DFT results

compound  symmetry  case  experimental value  method  calculated bandgap energy [eV]
MgZnS2  I-42d  -  -  r²SCAN  3.39
TlK3Se2  I-42d  -  -  HSE06  2.38
BeHg4Se5  I-4  -  -  r2SCAN+rVV10  0.12
Ba3Te2O7  C2/c  -  -  PBE0  4.28
GaIrO3  R-3  -  -  DD-RSH-CAM with spin-orbit coupling  2.93
Zr3As  P4_2/n  without spin polarization  -  r²SCAN  0.00
SbAsSeS2  P2_1/c  -  -  DD-r2SCANH with spin-orbit coupling  2.42
Mg7Zn2As2Te6  P-3m1  -  -  r2SCAN+rVV10  1.15
ZnIrTaMg  F-43m  -  -  r²SCAN  1.23
Al3GaO6  Pmma  -  Al3GaO6 (alloy, R-3c): band gap 7.88 eV (film, XPS energy-loss onset)  HSE06  5.13
InPbI3  R-3  -  -  HSE06+D3  2.56
WAs  Pnma  -  -  r²SCAN  0.00
Zn3GaS4Cl  I-4  -  -  HSE06  3.15
CsH  Pm-3m  -  CsH (Fm-3m): band gap 4.4 eV (at zero pressure)  r2SCAN+rVV10  3.13
HfBaSbP  P4/nmm  -  -  HSE06  0.00
PbAl2O4 (lead aluminate)  Ama2  start: r²SCAN  -  GW (G0W0@r2SCAN)  6.33